Calculated properties

Q: What does DFT (LDA) give for BaSnSO$_{6}$ (F$\bar{4}$3m, cubic)?
A: The calculated energy band gap is 0.00 eV.

Q: What does DFT-PBE give for Cd$_{4}$S$_{3}$Se (P3m1, trigonal) (at 4 GPa)?
A: The volume per atom is 25.2 Å3/atom.

Task: estimate the DFT-PBE result for Cd$_{2}$SnGeO$_{6}$ (R3, rhombohedral).
Answer: hole effective mass (harmonic mean over directions) 2.064 m0

Q: What does PET-MAD-S 1.6 (machine-learned potential) give for Cu$_{3}$CSe (Amm2, orthorhombic) (+1.6% uniaxial strain parallel to [010])?
A: The volume per atom is 12.7 Å3/atom.

Task: estimate the DFT (r2SCAN) result for CsCl-type AuCd.
Answer: cell length a 3.353 Å, D$_{calc}$ 13.63 g/cm³ and avg. NN distance r$_{NN}$ 2.904 Å
When it is measured, a = 3.34 Å (CsCl type). When AuCd (trigonal, P31m) is measured, the density is 14.02 g/cm³ (298 K, X-ray density, X-ray diffraction).

Q: What does DFT-PBE give for rock salt niobium carbide (Fm$\bar{3}$m, cubic) (-0.8% biaxial strain parallel to (001))?
A: The electronic density of states near the Fermi level (within about 0.2 eV) is 0.355 states/eV per atom and the average electron speed at the Fermi level is 8.283 10⁵ m/s.

Task: estimate the DFT-PBE result for a sheet of SnSe (+4.8% biaxial strain in its plane).
Answer: E$_{vac}$ − E$_{CBM}$ 3.62 eV

Task: estimate the DFT-PBEsol result for Cu7Zn (P2/m) (-1% uniaxial strain along [100]).
Answer: cell length a 4.346 Å, lattice constant b 2.556 Å, lattice constant c 8.438 Å, D$_{calc}$ 9.199 g/cm³, avg. NN distance r$_{NN}$ 2.515 Å and shortest Zn nearest-neighbour distance 2.521 Å

Task: estimate the DFT-PBEsol result for hafnium titanate (HfTiO$_{4}$) (P$\bar{4}$m2, tetragonal) (remark: doubtful).
Answer: avg. NN distance r$_{NN}$ 1.971 Å and average nearest-neighbor distance at the 4-coordinate Ti site 1.946 Å

Q: What does GFN1-xTB (tight binding) give for MoWSe$_{4}$ (P$\bar{3}$m1, trigonal) (+2.4% axial strain along [11$\bar{2}$0] at fixed cross-section)?
A: The conduction-band effective mass is 0.98 m0.

Task: estimate the DFT-PBEsol result for lithium indium oxide (LiInO$_{2}$) (R$\bar{3}$m, rhombohedral) (+1.5% uniaxial strain parallel to [0001]).
Answer: elastic strain energy 0.795 meV per atom and σ (uniaxial, tension positive) 1.959 GPa

Q: What does hybrid DFT (HSE06) give for Sc$_{4}$Ga$_{3}$N$_{7}$ (C2/m, monoclinic)?
A: The calculated energy band gap is 1.71 eV.

Task: estimate the Stillinger-Weber (force field) result for zinc blende cadmium telluride (F$\bar{4}$3m, cubic) (-1% biaxial strain parallel to (110)).
Answer: volume per atom 34.0 Å3/atom
Measurements on unstrained CdTe (F-43m) find a volume of 34.01 Å³/atom (diffraction).

Q: What does rev-vdW-DF2 give for HfPtS$_{4}$ (P2/m, monoclinic)?
A: The D$_{calc}$ is 6.837 g/cm³, the avg. NN distance r$_{NN}$ is 2.451 Å, the cell length a is 5.744 Å, the lattice constant b is 3.601 Å, the lattice constant c is 5.896 Å and the β (conventional cell) is 92.11 degrees.

Q: What does DFT-PBE give for a free-standing 2D crystal of HfTiSe$_{2}$Te$_{2}$?
A: The cell length a is 3.731 Å, the lattice constant b is 6.514 Å, the avg. NN distance r$_{NN}$ is 2.680 Å and the thickness between the outermost atoms is 3.719 Å.

Q: What does r2SCAN+rVV10 give for ε-Cu3Sn (Pmmn)?
A: The electronic density of states near the Fermi level (within about 0.2 eV) is 0.255 states/eV per atom.

Task: estimate the DFT-PBEsol result for a free-standing 2D crystal of Sb$_{4}$S$_{3}$SeTe$_{2}$ (+1.2% in-plane uniaxial strain perpendicular to the shortest lattice vector).
Answer: cell length a 4.004 Å, lattice constant b 7.023 Å, avg. NN distance r$_{NN}$ 2.767 Å, thickness between the outermost atoms 6.917 Å, shortest S nearest-neighbour distance 2.639 Å and maximum first-shell S–neighbour separation r$_{max}$ 2.982 Å

Q: What does rSCAN give for cobalt aluminide (CoAl) (R$\bar{3}$m, rhombohedral) (remark: doubtful: it includes the strain energy of another functional's geometry)?
A: The E$_{form}$ is -0.16 eV/atom.
Measurements on CoAl (CsCl type, Pm-3m) find a formation enthalpy of -26.4 kcal/mol.

Task: estimate the DFT (LDA) result for Al$_{2}$PAs (R3m, rhombohedral) (-1% biaxial strain parallel to (0001)).
Answer: calculated E$_{g}$ (direct) 2.178 eV

Q: What does DFT-PBE give for Pt$_{4}$Pd (R$\bar{3}$m, rhombohedral)?
A: The calculated energy band gap is 0.00 eV.

Q: What does PET-OMat-S (machine-learned potential) give for Li$_{2}$NiAlO$_{4}$ (C2/m, monoclinic) (-3% biaxial strain parallel to (001))?
A: The elastic strain energy is 7.495 meV per atom and the mean in-plane normal stress in the tension-positive convention is -3.318 GPa.

Q: What does DFT (r2SCAN) give for InGa$_{2}$AlO$_{6}$ (Cm, monoclinic)?
A: The calculated E$_{g}$ (direct) is 3.002 eV.

Task: estimate the DFT-PBEsol result for silica (SiO$_{2}$) (P1, triclinic) (-1.2% biaxial strain parallel to (001)).
Answer: calculated E$_{g}$ (direct) 5.758 eV
In experiments on unstrained SiO2 (P42/mnm), the optical gap is 8.75 eV (single crystal, 290 K, optical absorption threshold).

Task: estimate the DFT-PBEsol result for Ru2CSi (P21).
Answer: electronic density of states near the Fermi level (within about 0.2 eV) 0.334 states/eV per atom